Computed values

* monoclinic ZnSr2Ba in C2/m, #12, Mg substituting for Zn (MgZn), 1/8 substitution: DFT (r2SCAN) substitutional energy 0.38 eV
* AgAuMg2, (110)-oriented slab, approx. thickness 9 Å, Cd instead of the outermost Ag: hybrid DFT (HSE06) calculated band-gap energy 0.00 eV
* ScPdP in P-62m, (10-10) surface, 22.6 Å film: PET-OMAD-S (machine-learned potential) E_surf 1.71 J/m²
* monoclinic ordered NbAs0.5P0.5 in Cm, #8: DFT (r2SCAN) average distance between Nb and its 6 nearest neighbours 2.585 Å
* triclinic Rh2BaF12 in P-1, #2, Cl substituting for F (ClF) (site 2 of 6), 1/24 substitution: r2SCAN+D3(BJ) unit cell dimension a 4.890 Å, unit cell dimension b 4.911 Å, cell length c 9.170 Å, d_avg (doped site to nearest atom) 2.176 Å, ΔV/V (per-atom volumes) 3.374 %
* Zr2Ta2MoC5 in Imm2, Se substituting for C (site 2 of 5), 1 in 15: PET-MAD-S 1.6 (machine-learned potential) substitutional energy 0.76 eV
* monoclinic B4PAs2Sb(0 1 0) surface in Cm, #8, 8.5 Å thick layer: HISS+SOC valence band maximum below the vacuum level 5.93 eV
* InGa3Al2P6 in C222, neutral Ga interstitial, 24-atom cell, from the pure elements: DFT (PBEsol) energy of formation 3.31 eV
* orthorhombic NiRhMg2Sb2(0 1 0) surface in Ibam, #72, 18.6 Å thick layer: HISS calculated band-gap energy 0.00 eV
* orthorhombic Ru2BaGe2(0 1 0) surface in Fddd, #70, 13.1 Å thick layer: GAM (remark: doubtful: it includes the strain energy of another functional's geometry) E_surf 1.21 J/m²
* tetragonal SnZn2Pt9 in P4/mmm, #123, Ag substituting for Pt (AgPt) (site 2 of 4), 1/18 substitution: DFT (PBEsol) density of electronic states g(E) within roughly 0.4 eV on either side of the Fermi level 0.671 states/eV per atom
* orthorhombic Ga3Cu2Sc3 in Cmcm, #63, Ge substituting for Ga (GeGa) (10-fold site), 1/18 substitution: MACE-MPA-0 (machine-learned potential) substitutional energy -0.24 eV
* orthorhombic Pd2SrSb(0 0 1) surface in Pnma, #62, 9.5 Å thick layer: DFT (r2SCAN) mean nearest-neighbour distance 2.773 Å, z_max − z_min of the slab's atomic positions 8.486 Å, closest atom–atom distance 2.566 Å
* tetragonal AgRuY2C in P4/mmm, #123: optB88-vdW density of electronic states g(E) within roughly 0.4 eV on either side of the Fermi level 0.462 states/eV per atom
* gamma-H4NBr, isolated sheet, 1 layer thick: HSE06+D3 EA 1.95 eV
* CaYCu2Ge2 in P-3m1, (11-20) surface, 6.3 Å film: WC electron work function 3.78 eV
* tetragonal PtCo2Fe in P4/mmm, #123: PET-OMat-S (machine-learned potential) E_f -0.10 eV/atom
* Mg3Ga in Pm-3m, (111) surface, 7.5 Å film: DFT (r2SCAN) mean nearest-neighbour distance 3.026 Å, z_max − z_min of the slab's atomic positions 5.250 Å, closest atom–atom distance 3.006 Å
* trigonal PoBiBr in P3m1, #156, isolated sheet, 1 layer thick: PET-MAD-S 1.6+D3(BJ) (machine-learned potential) E_f -0.46 eV/atom
* orthorhombic VYO3, Pb substituting for Y (Pb_Y), 1/8 substitution: hybrid DFT (HSE06) total spin magnetic moment of the cell 15 μB, largest on-site spin moment 1.599 μB
* MgAg2GeS4 in I-4, Ga substituting for Ge, 1 in 5: DFT (r2SCAN) substitutional energy -0.09 eV
* orthorhombic Ni3Co3La3As5P in Cmme, #67, dopants close together: HISS density of electronic states g(E) within roughly 0.4 eV on either side of the Fermi level 0.329 states/eV per atom
* rocksalt ThN in Fm-3m, #225: r2SCAN+SOC (remark: doubtful: it includes the strain energy of another functional's geometry) E_f -1.73 eV/atom [experiment: formation enthalpy = -379 kJ/mol (298.15 K, derived from the decomposition pressure of Th3N4)]
* orthorhombic VZrHfN3(0 1 0) surface in Imm2, #44, 8.9 Å thick layer: DFT (PBEsol) electron work function 2.63 eV
* monoclinic In2Sr2O5(1 0 0) surface in C2/m, #12, 4.8 Å thick layer: GW (G0W0@PBE) calculated band-gap energy 2.77 eV
* orthorhombic GaCu2Ni3(0 1 0) surface in Cmmm, #65, 10.9 Å thick layer: MACE-MPA-0 (machine-learned potential) E_surf 1.83 J/m²
* tetragonal Ni9ScGe2 in P4/mmm, #123, Si substituting for Ge (SiGe), 1/8 substitution: r2SCAN+rVV10 density of electronic states g(E) within roughly 0.4 eV on either side of the Fermi level 0.737 states/eV per atom
* triclinic ordered CdSn0.5Ge0.5P1.5As0.5 in P1, #1: r2SCAN+rVV10 directionally averaged hole effective mass (harmonic mean) 0.143 m_0
* rhombohedral Au2Ca4Ge in R-3m, #166, Na substituting for Ca (NaCa) (5-fold site), doped with 25% sodium: DFT (r2SCAN) unit cell dimension a 5.022 Å, cell length c 24.81 Å, average distance from the dopant site to its 5 nearest neighbors 3.098 Å, ΔV/V (per-atom volumes) -3.092 %
* tetragonal TiWTa2C4 in I-4m2, #119: DFT (PBEsol) E_f -0.59 eV/atom
* galena (PbS) in Fm-3m: hybrid DFT (HSE06) calculated widest band gap in the vicinity of the Fermi level 0.759 eV, calculated E_LUMO − E_HOMO 0.759 eV [experiment: band gap = 0.46 eV (powder, diffuse reflectance)]
* rhombohedral Zr3ON in R3c, #161: WC (remark: doubtful: it includes the strain energy of another functional's geometry) excess enthalpy over a mechanical mixture of R-3c Zr3O2 and R-3c Zr3N2 -11.07 meV atom⁻¹